Compound & Symmetry & System & Method & Remark & Highest zone-center phonon [cm⁻¹] & expt. \\
\hline
In3SbSe2 & Immm & at 0.5 GPa & DFT (LDA) & without LO-TO splitting & 172 & - \\
β-HfMo2O8 & C2/c & +3% uniaxial strain along [100] & HISS & without LO-TO splitting & 1104 & - \\
As2O3 & Pnma & - & PET-OMat-S+D3(BJ) (machine-learned potential) & without LO-TO splitting & 673 & As2O3 (P21/c): highest zone-centre phonon = 814 cm⁻¹ (Raman) \\
In3Al3P5Sb & P3m1 & - & DFT-r2SCAN & without LO-TO splitting & 443 & - \\
NaGaGeO4 & I-4 & - & MACE-MPA-0 (machine-learned potential) & without LO-TO splitting & 784 & - \\
defect stannite ZnIn$_{2}$Se$_{4}$ & - & - & DFT-PBEsol & without LO-TO splitting & 221 & - \\
CdZn2Se3 & P3m1 & at 1.5 GPa & DFT-HSE06 & without LO-TO splitting & 234 & - \\
MgScZnGa & Pmmm, orthorhombic & - & PET-OMat-S (machine-learned potential) & without LO-TO splitting & 268 & - \\
Sr$_{2}$Sc$_{2}$O$_{5}$ & C2/m, monoclinic & - & MACE-MPA-0 (machine-learned potential) & without LO-TO splitting & 573 & - \\
MgYIr2Ga2 & P-3m1 & -2% biaxial strain in the (0001) plane & MACE-MPA-0 (machine-learned potential) & without LO-TO splitting & 283 & - \\
La$_{2}$AgAu & R-3m, rhombohedral & - & WC & without LO-TO splitting & 124 & - \\
RbNaS & F-43m, cubic & - & PET-MAD-S 1.6 (machine-learned potential) & without LO-TO splitting & 173 & - \\
SnSTe & I2$_{1}$2$_{1}$2$_{1}$, orthorhombic & -3% uniaxial strain along [100] & SevenNet-l3i5+D3(BJ) (machine-learned potential) & doubtful: it relaxed to a cell whose proportions differ from the given one's by over 8%; without LO-TO splitting & 294 & - \\
Rh$_{3}$Ir & Pm-3m, cubic & +1.5% uniaxial strain along [001] & PET-OMat-S (machine-learned potential) & without LO-TO splitting & 213 & - \\
2H beta-GaSe & - & +2% biaxial strain in the (10-10) plane & r2SCAN+D3(BJ) & without LO-TO splitting & 306 & unstrained GaSe (hexagonal layered (beta), P63/mmc): highest zone-centre phonon = 306.4 cm⁻¹ (single crystal, Raman scattering) \\
TaPd & P4/nmm, tetragonal & -1.5% biaxial strain in the (001) plane & HISS & without LO-TO splitting & 219 & - \\